Computed values

| compound | symmetry | case | theory | remark | result | experimental value |
|---|---|---|---|---|---|---|
| Bi2Se2ICl | Pmn2_1 | on the lattice of Bi2S2ICl | HSE06@PBE | - | calculated direct gap Eg,dir 2.350 eV | - |
| Ga6Al2SbAs7 | P3m1 | - | MACE-MPA-0 (machine-learned potential) | without LO-TO splitting | ω_max(Γ) 330 1/cm | - |
| Pb3ZrHfSnO9 | Pm | - | DFT-PBEsol | doubtful | CBM effective mass 0.36 m_0 | - |
| SrZrO2S | P4/mmm | - | DFT-PBEsol | - | calculated direct gap Eg,dir 2.363 eV | - |
| Hf2CP | R-3m | - | DFT (LDA) | - | density of states within about 0.2 eV of the Fermi energy 0.300 states/eV per atom; Fermi-surface average of vF 6.940 10⁵ m/s | - |
| GeSi3 | P3m1 | at 1 GPa | revPBE | without LO-TO splitting | ω_max(Γ) 483 1/cm | Si0.75Ge0.25 (diamond-type random alloy, Fd-3m): highest zone-centre phonon = 502 cm⁻¹ (film, 300 K, Raman scattering) |
| cubic SrSnO3 | Pm-3m | at 10 GPa | GW (G0W0 from PBE) | - | calculated bandgap energy 3.98 eV | SrSnO3 (Pnma): optical gap = 3.88 eV (298 K, direct allowed transition, undoped, UV-visible absorption) |
| PdSi2 | I4/mcm | - | DFT-PBE | doubtful: it includes the strain energy of another functional's geometry | formation energy -0.10 eV/atom | - |
| Ge5Si3 | P3m1 | +2% biaxial strain in the (0001) plane | Tersoff (force field) | - | strain energy 10.02 meV/atom; average in-plane stress (tensile positive) 3.640 GPa | - |
| CsBa | C2/m | +1% uniaxial strain along [010] | PET-MAD-S 1.6 (machine-learned potential) | - | average volume per atom 86.1 Å³ per atom | - |
| AgCuCrF6 | P4_2nm | - | PBE+U | - | net magnetization 0.22 Bohr magnetons per atom | - |
| Ti4Hf4CN7 | Amm2 | at 10 GPa | DFT-PBE | - | density of states within about 0.4 eV of the Fermi energy 0.320 states/eV per atom | - |
| NaCl-type lanthanum antimonide | - | - | DFT-PBEsol | - | crystal density 6.447 g/cc; mean distance to the closest neighbouring atom 3.226 angstrom; length of lattice vector a 6.452 angstrom; average La-site bond length (6 nearest neighbors) 3.226 angstrom | a = 6.47 Å (rock-salt) |
| cesium silver bismuth bromide double perovskite | - | -2.25% uniaxial strain along [111] | PET-MAD-S 1.6 (machine-learned potential) | - | average volume per atom 36.1 Å³ per atom | - |
| In2GaAl3N6 | P31m | -1.2% uniaxial strain along [0001] | MACE-MPA-0+D3(BJ) (machine-learned potential) | - | average volume per atom 12.1 Å³ per atom | - |
| RbMgBi | P4/nmm | - | PET-OMAD-S (machine-learned potential) | - | minimum optical phonon frequency ω_min at the Γ point (imaginary modes negative) 48.48 1/cm | - |